Simulation summary

HSEsol predicts that LaTaO4 [C2/m] has a computed bandgap of 5.10 eV.
vdW-DF-C09 predicts that GaS [R-3m] has a computed bandgap of 1.48 eV. When GaS (3-layer polytype, R-3m) is measured, the band gap is 2.55 eV (film, room-temperature photoluminescence).
r²SCAN gives the (110) surface of tetragonal LaC2 [I4/mmm] (5.5 Å film) a computed bandgap of 0.00 eV. Experiment gives bulk LaC2 (I4/mmm) a band gap of 0 eV (a metal, no gap).
HSE06@PBE gives a nanosheet of ordered Sn0.5Ge0.5Se [P21/m, monoclinic] (thickness 1 layer) a computed bandgap of 1.42 eV.
GGA-PBEsol gives the (0 0 1) facet of AlGaS3 [C2/m, monoclinic] (film 6.8 angstroms in thickness) a computed bandgap of 1.92 eV.
PW91 gives the (0 0 1) facet of NiPtSiGe [P21, monoclinic] (film 14.1 angstroms in thickness) a computed bandgap of 0.00 eV.
GGA-PBEsol predicts that TaTiBa2O6 [P4/mmm, tetragonal] has a computed bandgap of 0.00 eV.
GGA-PBEsol predicts that Hf3Zr3N6S2O [Cm] has a computed bandgap of 1.11 eV.
PBE0@PBE predicts that the (0 1 0) facet of SnMgO2 [P21/m, monoclinic] (film 7.0 angstroms in thickness) has a computed bandgap of 3.47 eV.
r2SCAN+D4 predicts that In4La3I [I4/mcm, tetragonal] has a computed bandgap of 0.00 eV.
DFT-LDA predicts that a nanosheet of Sn3MgO4 [Amm2, orthorhombic] (thickness 1 layer) has a computed bandgap of 2.56 eV.
HSE06@PBE predicts that ordered Sn0.5Ge0.5S0.125Se0.625Te0.25 [Pm, monoclinic] has a computed bandgap of 0.80 eV.
HSE06@PBE gives the (0 0 1) facet of NaSbO2 [C2/c, monoclinic] (film 6.6 angstroms in thickness) a computed bandgap of 2.66 eV.
HSE06@PBE predicts that a nanosheet of Bi3SbTe6 [Pm, monoclinic] (2 monolayers) has a computed bandgap of 0.94 eV.
GGA-PBEsol predicts that the (11-20) facet of AlGa2P2Sb [P3m1, trigonal] (film 4.0 angstroms in thickness) has a computed bandgap of 1.67 eV.
GGA-PBEsol predicts that the (1 0 0) facet of Pt2Mo-type Ni2V (film 6.2 angstroms in thickness) has a computed bandgap of 0.00 eV.
PBE0@PBE gives the (10-10) surface of wurtzite CdTe [P63mc] (8.1 Å film) a computed bandgap of 2.72 eV. Experimentally, CdTe (P63mc) has a band gap of 1.47 eV (film, UV-Vis absorption).
HSE predicts that WS2 [P63/mmc, hexagonal] has a computed bandgap of 1.45 eV. In experiments on WS2 (P63/mmc), the band gap is 1.35 eV (indirect, bulk).
GGA-PBEsol predicts that the (0 0 1) facet of rock-salt ScN (film 4.5 angstroms in thickness) has a computed bandgap of 0.37 eV. When bulk ScN (Fm-3m) is measured, the band gap is 0.9 eV.
B3LYP gives In5AlP3As3 [Cm, monoclinic] a computed bandgap of 1.36 eV.
HSE06@PBE predicts that the (0001) surface of InGaO3 [R-3] (4.7 Å film) has a computed bandgap of 2.90 eV. As measured, bulk InGaO3 (β-Ga2O3 type, C2/m) has a band gap of 3.3 eV (approximate).
GGA-PBEsol predicts that ordered Ge0.25Sn0.75 [R3m, rhombohedral] has a computed bandgap of 0.00 eV.
GGA-PBE predicts that the (10-10) surface of ZnNiTe2 [P-3m1] (14.6 Å film) has a computed bandgap of 0.00 eV.
GGA-PBE predicts that NiRhAs [P4/nmm, tetragonal] has a computed bandgap of 0.00 eV.